Simulation summary

Measurements on AmCl3 (P63/m) find a = 7.38, c = 4.25 Å (hexagonal) and a density of 5.87 g/cm³ (hexagonal, 298 K). When hexagonal AmCl$_3$ (space group P6$_3$/m) is calculated with GGA-PBEsol, the lattice constant a is 7.328 Å, the lattice parameter c is 4.119 Å, the mass per unit volume is 6.058 g/cc, the mean nearest-neighbour (NN) spacing is 2.827 Å and the smallest interatomic separation is 2.827 Å. We ran r²SCAN on monoclinic NbWAl$_6$ (space group C2/m) and found that its lattice constant a is 9.214 Å, its length of lattice vector b is 3.852 Å, its lattice parameter c is 7.549 Å, its mass per unit volume is 5.962 g/cc, its mean nearest-neighbour (NN) spacing is 2.684 Å and its lattice angle β of the conventional cell is 114.2 deg. When In-site Be (BeIn) in cubic AuIn$_2$ (space group Fm-3m) (1 out of 16) is calculated with GGA-PBEsol, the lattice constant a is 6.476 Å, the average distance from the dopant site to its 4 nearest neighbors is 2.608 Å and the relative variation of the volume per atom is -2.800 %. When Y-site Ag (AgY) (8-fold site) in Mn5Si3-type Y$_5$Si$_3$ (1 out of 30) is calculated with r²SCAN, the lattice constant a is 8.451 Å, the lattice parameter c is 6.353 Å, the average distance from the dopant site to its 8 nearest neighbors is 3.072 Å and the relative variation of the volume per atom is -0.847 %. We ran r²SCAN on HfNb3C2N2 (space group Cm) and found that its lattice constant a is 12.02 Å, its length of lattice vector b is 3.086 Å and its lattice parameter c is 5.343 Å. When BaMg2Bi2 (Al2CaSi2 type, P-3m1) is measured, the density is 5.95 g/cm³ (X-ray density). We ran HSE on tetragonal BaMg$_2$Bi$_2$ (space group I4/mmm) and found that its lattice constant a is 4.646 Å, its lattice parameter c is 15.03 Å, its mass per unit volume is 6.183 g/cc, its mean nearest-neighbour (NN) spacing is 3.128 Å and its smallest interatomic separation is 2.958 Å. We ran GGA-PBEsol on B-site P (PB) in monoclinic IrNi$_2$InB (space group P2/m) (1 out of 6) and found that its lattice constant a is 3.998 Å, its length of lattice vector b is 3.917 Å, its lattice parameter c is 4.116 Å, its average distance from the dopant site to its 6 nearest neighbors is 2.199 Å and its relative variation of the volume per atom is 2.524 %. When Ni-site Zn (ZnNi) in rhombohedral Ni$_3$CuS$_8$ (space group R-3) (1 out of 6) is calculated with r²SCAN, the lattice constant a is 8.122 Å, the lattice parameter c is 9.931 Å, the average distance from the dopant site to its 6 nearest neighbors is 2.497 Å and the relative variation of the volume per atom is 5.331 %. When Ti substituting for Al in chalcopyrite AgAlSe2 (space group I-42d) (1 in 10) is calculated with r²SCAN, the lattice constant a is 5.989 Å, the lattice parameter c is 11.05 Å, the average distance from the dopant site to its 4 nearest neighbors is 2.478 Å and the relative variation of the volume per atom is 0.619 %. When W substituting for Mo (site 1 of 2) in LiAlMo2O8 (space group P-1) (1 in 8) is calculated with HSE, the lattice constant a is 6.629 Å, the length of lattice vector b is 6.996 Å, the lattice parameter c is 7.300 Å, the average distance from the dopant site to its 4 nearest neighbors is 1.770 Å and the relative variation of the volume per atom is 0.098 %. In experiments on MoB2 (P6/mmm), a = 3.05, c = 3.113 Å (AlB2 type, high-temperature form). We ran r²SCAN on AlB2-type MoB$_2$ and found that its lattice constant a is 3.018 Å and its lattice parameter c is 3.322 Å. We ran r²SCAN on Ga-site Cd (CdGa) in orthorhombic LaGaO$_3$ (1 out of 8) and found that its lattice constant a is 5.573 Å, its length of lattice vector b is 7.857 Å, its lattice parameter c is 5.571 Å, its average distance from the dopant site to its 6 nearest neighbors is 2.165 Å and its relative variation of the volume per atom is 3.146 %. We ran r2SCAN+rVV10 on As substituting for Te in WMo2S5Te (space group P3m1) (1 in 7) and found that its lattice constant a is 3.227 Å, its lattice parameter c is 18.93 Å, its average distance from the dopant site to its 3 nearest neighbors is 2.549 Å and its relative variation of the volume per atom is -0.867 %. When Ga substituting for Pd in A15 V3Pd (space group Pm-3n) (25% Ga) is calculated with r²SCAN, the lattice constant a is 4.770 Å, the average distance from the dopant site to its 12 nearest neighbors is 2.615 Å and the relative variation of the volume per atom is -0.725 %. We ran r²SCAN on N-site S (SN) in Ti$_2$ZnN MAX phase (1 out of 8) and found that its lattice constant a is 3.041 Å, its lattice parameter c is 13.38 Å, its average distance from the dopant site to its 6 nearest neighbors is 2.251 Å and its relative variation of the volume per atom is 3.057 %. In experiments on PbSeO4 (P21/c), b = 7.407 Å (single crystal, single-crystal X-ray diffraction, on the paper's own axes) and the density is 6.37 g/cm³ (293 K). We ran HSE on monoclinic PbSeO$_4$ and found that its lattice constant a is 7.022 Å, its length of lattice vector b is 7.478 Å, its lattice parameter c is 8.803 Å, its mass per unit volume is 6.285 g/cc, its mean nearest-neighbour (NN) spacing is 1.792 Å and its lattice angle β of the conventional cell is 126.8 deg.